* Zn6SeSTe4 in I222, -0.8% biaxial strain in the (010) plane: DFT-PBEsol (remark: without LO-TO splitting) maximum zone-center phonon frequency (no LO-TO splitting) 278 1/cm
* Li2TlI3 (lithium thallium iodide) in P-4m2, at 4 GPa: DFT-PBEsol (remark: without LO-TO splitting) maximum zone-center phonon frequency (no LO-TO splitting) 434 1/cm
* Ga2Al2N3P in Cm: MACE-MPA-0 (machine-learned potential) (remark: without LO-TO splitting) maximum zone-center phonon frequency (no LO-TO splitting) 616 1/cm
* ScAl3C3 (scandium aluminum carbide) in P63/mmc: DFT-PBEsol (remark: without LO-TO splitting) maximum zone-center phonon frequency (no LO-TO splitting) 786 1/cm
* V2O5 (vanadium oxide) in P-1, -1% uniaxial strain along [100]: PET-OMat-S+D3(BJ) (machine-learned potential) (remark: without LO-TO splitting) maximum zone-center phonon frequency (no LO-TO splitting) 973 1/cm; vs measured: unstrained V2O5 (Pmmn): highest zone-centre phonon 992 cm⁻¹ (Raman spectroscopy)
* Ge3SnO8 in Pmmm: PET-OMAD-S (machine-learned potential) (remark: without LO-TO splitting) maximum zone-center phonon frequency (no LO-TO splitting) 830 1/cm
* MgMoO4 (magnesium molybdenum oxide) in I41/a: hybrid DFT (HSE06) (remark: without LO-TO splitting) maximum zone-center phonon frequency (no LO-TO splitting) 909 1/cm
* intermetallic Ti3Au2Ga in P4/mmm: DFT-PBEsol (remark: without LO-TO splitting) maximum zone-center phonon frequency (no LO-TO splitting) 260 1/cm
* intermetallic LiYAuAl in F-43m: PET-OMat-S (machine-learned potential) (remark: without LO-TO splitting) maximum zone-center phonon frequency (no LO-TO splitting) 326 1/cm
* AlSe in R3m: rev-vdW-DF2 (remark: without LO-TO splitting) maximum zone-center phonon frequency (no LO-TO splitting) 450 1/cm
* La2Co2AlSi (lanthanum cobalt aluminum silicide) in P4mm: PET-OMat-S (machine-learned potential) (remark: without LO-TO splitting) maximum zone-center phonon frequency (no LO-TO splitting) 346 1/cm
* Ti2SSe3 in Pm, +3% uniaxial strain along [100]: rVV10 (remark: without LO-TO splitting) maximum zone-center phonon frequency (no LO-TO splitting) 328 1/cm
* Pd5Au2Cu in I4/mmm: SevenNet-0 (machine-learned potential) (remark: without LO-TO splitting) maximum zone-center phonon frequency (no LO-TO splitting) 183 1/cm
* Ca2AuSi in Fm-3m: DFT-PBEsol (remark: without LO-TO splitting) maximum zone-center phonon frequency (no LO-TO splitting) 221 1/cm
* intermetallic Ag5Sn in R32: DFT-PBEsol (remark: without LO-TO splitting) maximum zone-center phonon frequency (no LO-TO splitting) 166 1/cm
* Mg3Rh2Au in Cmmm: DFT-PBEsol (remark: without LO-TO splitting) maximum zone-center phonon frequency (no LO-TO splitting) 316 1/cm
* Pd2B (palladium boride) in Pnnm, +1% uniaxial strain along [001]: PET-OMat-S (machine-learned potential) (remark: without LO-TO splitting) maximum zone-center phonon frequency (no LO-TO splitting) 558 1/cm
* ordered InAs0.8Sb0.2 in R3m, at 2 GPa: PET-OMAD-S (machine-learned potential) (remark: without LO-TO splitting) maximum zone-center phonon frequency (no LO-TO splitting) 227 1/cm
* intermetallic La5Ag in P4/mmm, +1% biaxial strain in the (110) plane: hybrid DFT (HSE06) (remark: without LO-TO splitting) maximum zone-center phonon frequency (no LO-TO splitting) 93 1/cm
* Mo2TaW2N5 (molybdenum tantalum tungsten nitride) in P3m1: DFT-PBEsol (remark: without LO-TO splitting) maximum zone-center phonon frequency (no LO-TO splitting) 560 1/cm
* Ba2GeTe2F2 in P-4m2: hybrid DFT (HSE06) (remark: without LO-TO splitting) maximum zone-center phonon frequency (no LO-TO splitting) 246 1/cm
* ordered AlP0.8As0.2 in I-4m2: DFT-PBEsol (remark: without LO-TO splitting) maximum zone-center phonon frequency (no LO-TO splitting) 467 1/cm
* TiMoN2 (titanium molybdenum nitride) in Amm2: PET-OMat-S (machine-learned potential) (remark: without LO-TO splitting) maximum zone-center phonon frequency (no LO-TO splitting) 618 1/cm
* YLuO3 (yttrium lutetium oxide) in Pnma, +4.5% biaxial strain in the (001) plane, other dimensions held: DFT (r2SCAN) (remark: without LO-TO splitting) maximum zone-center phonon frequency (no LO-TO splitting) 592 1/cm
* SrZn2GaSi (strontium zinc gallium silicide) in I4mm, +2.4% uniaxial strain along [100], other dimensions held: DFT-PBEsol (remark: without LO-TO splitting) maximum zone-center phonon frequency (no LO-TO splitting) 311 1/cm
* TlIn3H4Se4 in P1: MACE-MPA-0+D3(BJ) (machine-learned potential) (remark: without LO-TO splitting) maximum zone-center phonon frequency (no LO-TO splitting) 4195 1/cm
* Rb2AuCuTe2 (rubidium gold copper telluride) in P-6m2: MACE-MPA-0 (machine-learned potential) (remark: without LO-TO splitting) maximum zone-center phonon frequency (no LO-TO splitting) 153 1/cm
* Au3Ag in Pmm2, at 4.5 GPa: DFT (r2SCAN) (remark: without LO-TO splitting) maximum zone-center phonon frequency (no LO-TO splitting) 162 1/cm
* Mo2TiSi3 (molybdenum titanium silicide) in Amm2, +1.5% uniaxial strain along [010]: MACE-MPA-0 (machine-learned potential) (remark: without LO-TO splitting) maximum zone-center phonon frequency (no LO-TO splitting) 356 1/cm
* Ga4PAs2Sb in P-4m2: GFN1-xTB (tight binding) (remark: without LO-TO splitting) maximum zone-center phonon frequency (no LO-TO splitting) 301 1/cm
* ordered MgBr0.5I1.5 in Pm, +3% uniaxial strain along [010], other dimensions held: HSE06+D3 (remark: without LO-TO splitting) maximum zone-center phonon frequency (no LO-TO splitting) 267 1/cm
* ordered Mg0.5Zn0.5S in P-4m2: DFT-PBEsol (remark: without LO-TO splitting) maximum zone-center phonon frequency (no LO-TO splitting) 350 1/cm